orthorhombic Pd6CuAu2Zn3 (Cmmm), P = 5 GPa by PET-OMat-S (machine-learned potential) → volume per atom 14.6 Å3/atom
rhombohedral TiNbC (R3m) by PET-OMAD-S (machine-learned potential) → volume per atom 13.4 Å3/atom
rhombohedral CoSi (R-3m) by DFT (r2SCAN) → volume per atom 11.9 Å3/atom
ε-FeSi-type NiSi by DFT (r2SCAN) → volume per atom 11.1 Å3/atom; vs measured: NiSi (Pnma): volume 12.10 Å³/atom (diffraction)
tetragonal Mn4CP (I422) by DFT (r2SCAN) → volume per atom 11.0 Å3/atom
HfZr2S4Se2 (Cm) by HSE06+D3 → volume per atom 24.0 Å3/atom
BaGa2Al4 (Cmmm) by DFT (r2SCAN) → volume per atom 21.1 Å3/atom
trigonal InGa3Sb2 (P-3m1) by hybrid DFT (HSE06) → volume per atom 23.6 Å3/atom